{"compound": "monoclinic NaTiHg", "space_group": "P2₁/m", "method": "r²SCAN", "largest atomic moment [μB]": 1.05, "magnetisation [T]": 0.00, "size of the spin polarisation at Fermi level [%]": 0.00}
{"compound": "tetragonal LaCo₂", "space_group": "I4₁/amd", "method": "r²SCAN", "largest atomic moment [μB]": 1.61, "magnetisation [T]": 0.47, "size of the spin polarisation at Fermi level [%]": 35, "lead of parallel spins over the best other order [meV per magnetic atom]": 39}
{"compound": "monoclinic Mo₂CoNiPt₃", "space_group": "P2₁/m", "method": "r²SCAN", "remark": "the magnetic order is undecided", "largest atomic moment [μB]": 1.65, "magnetisation [T]": 0.14, "size of the spin polarisation at Fermi level [%]": 11, "lead of parallel spins over the best other order [meV per magnetic atom]": 1}
{"compound": "tetragonal Mn₄SiO₁₀", "space_group": "P4₂/m", "method": "r²SCAN+U", "largest atomic moment [μB]": 2.50, "magnetisation [T]": 0.00, "lead of parallel spins over the best other order [meV per magnetic atom]": -23}
{"compound": "Mn2CuAl3", "space_group": "P4/mmm", "method": "r²SCAN", "largest atomic moment [μB]": 3.11, "magnetisation [T]": 0.00, "size of the spin polarisation at Fermi level [%]": 0.00, "lead of parallel spins over the best other order [meV per magnetic atom]": -26}
{"compound": "monoclinic In₂RuO₅", "space_group": "C2/m", "method": "r²SCAN", "largest atomic moment [μB]": 0.55, "magnetisation [T]": 0.00, "lead of parallel spins over the best other order [meV per magnetic atom]": -4}
{"compound": "Mn3ZnN", "space_group": "P21/m", "method": "r²SCAN", "largest atomic moment [μB]": 3.31, "magnetisation [T]": 0.00, "size of the spin polarisation at Fermi level [%]": 0.00, "lead of parallel spins over the best other order [meV per magnetic atom]": -71, "lab value": "Mn3ZnN (phase not stated): ordered moment 0.61 μB (for Mn, 4.2 K, first of two Mn sublattices, neutron diffraction)"}
{"compound": "orthorhombic Li₃MnO₄", "space_group": "Pmn2₁", "method": "r²SCAN", "remark": "the magnetic order is undecided", "largest atomic moment [μB]": 1.48, "magnetisation [T]": 0.00, "lead of parallel spins over the best other order [meV per magnetic atom]": 0.0}
{"compound": "tetragonal Mn₂BeSi₃", "space_group": "P4/mmm", "method": "r²SCAN", "remark": "the magnetic order is undecided", "largest atomic moment [μB]": 0.08, "magnetisation [T]": 0.01, "size of the spin polarisation at Fermi level [%]": 61, "lead of parallel spins over the best other order [meV per magnetic atom]": 0.0}
{"compound": "monoclinic MnVO₃", "space_group": "Cc", "method": "r²SCAN+U", "largest atomic moment [μB]": 4.06, "magnetisation [T]": 0.00, "lead of parallel spins over the best other order [meV per magnetic atom]": -8}
{"compound": "tetragonal Mn₅Al₂Si₃", "space_group": "P4mm", "method": "r²SCAN", "largest atomic moment [μB]": 3.59, "magnetisation [T]": 0.32, "size of the spin polarisation at Fermi level [%]": 36, "lead of parallel spins over the best other order [meV per magnetic atom]": -37}
{"compound": "monoclinic Nd(CO₃)₂", "space_group": "C2/c", "method": "r²SCAN", "remark": "4f moments left out", "largest atomic moment [μB]": 0.15, "magnetisation [T]": 0.11, "size of the spin polarisation at Fermi level [%]": 100}
{"compound": "tetragonal Fe₂Pd₂Pt", "space_group": "I4/mmm", "method": "r²SCAN", "largest atomic moment [μB]": 3.31, "magnetisation [T]": 1.22, "size of the spin polarisation at Fermi level [%]": 56, "lead of parallel spins over the best other order [meV per magnetic atom]": 17}
{"compound": "Ti2FeNiPbSb", "space_group": "R3m", "method": "GGA-PBEsol", "remark": "the magnetic order is undecided", "largest atomic moment [μB]": 0.28, "magnetisation [T]": 0.00, "size of the spin polarisation at Fermi level [%]": 0.00, "lead of parallel spins over the best other order [meV per magnetic atom]": -2}
{"compound": "orthorhombic Co₂HfSnO₆", "space_group": "Ibca", "method": "r²SCAN+U+rVV10", "largest atomic moment [μB]": 2.62, "lead of parallel spins over the best other order [meV per magnetic atom]": -13}
{"compound": "monoclinic ZnCrF₄", "space_group": "P2/c", "method": "r²SCAN+U", "largest atomic moment [μB]": 3.12, "magnetisation [T]": 0.00, "lead of parallel spins over the best other order [meV per magnetic atom]": -2}
{"compound": "CaMnIrO6", "space_group": "P-31c", "method": "r²SCAN", "largest atomic moment [μB]": 2.42, "magnetisation [T]": 0.00, "lead of parallel spins over the best other order [meV per magnetic atom]": -116}
{"compound": "monoclinic Ba₇Ir₂O₁₂(O₂)", "space_group": "C2", "method": "r²SCAN", "largest atomic moment [μB]": 1.14, "magnetisation [T]": 0.00, "lead of parallel spins over the best other order [meV per magnetic atom]": -25.8}
{"compound": "tetragonal Y₅B", "space_group": "I4/m", "method": "r²SCAN", "largest atomic moment [μB]": 0.21, "magnetisation [T]": 0.00, "size of the spin polarisation at Fermi level [%]": 0.00, "lead of parallel spins over the best other order [meV per magnetic atom]": -20}
{"compound": "triclinic Cu₃HgMnSbO₆", "space_group": "P1", "method": "r²SCAN+U", "largest atomic moment [μB]": 4.16, "magnetisation [T]": 0.00, "lead of parallel spins over the best other order [meV per magnetic atom]": -4}
{"compound": "Mn4CoIr3", "space_group": "P63/mmc", "method": "r²SCAN", "largest atomic moment [μB]": 3.58, "magnetisation [T]": 0.00, "size of the spin polarisation at Fermi level [%]": 0.00, "lead of parallel spins over the best other order [meV per magnetic atom]": -244}
{"compound": "triclinic CuV₂O₆", "space_group": "P1̄", "method": "r²SCAN+U", "remark": "the magnetic order is undecided", "largest atomic moment [μB]": 0.71, "magnetisation [T]": 0.11, "lead of parallel spins over the best other order [meV per magnetic atom]": 0.0, "lab value": "ordered moment 0.72 μB (triclinic, for Cu, 0 K, powder neutron diffraction with NMR extrapolation)"}
{"compound": "triclinic Y₂TaPdS₆", "space_group": "P1̄", "method": "r²SCAN+rVV10", "remark": "the magnetic order is undecided", "largest atomic moment [μB]": 0.17, "magnetisation [T]": 0.01, "size of the spin polarisation at Fermi level [%]": 37}
{"compound": "rhombohedral Ra₂BaIrO₆", "space_group": "R3̄", "method": "r²SCAN", "largest atomic moment [μB]": 1.19, "magnetisation [T]": 0.00, "lead of parallel spins over the best other order [meV per magnetic atom]": -37}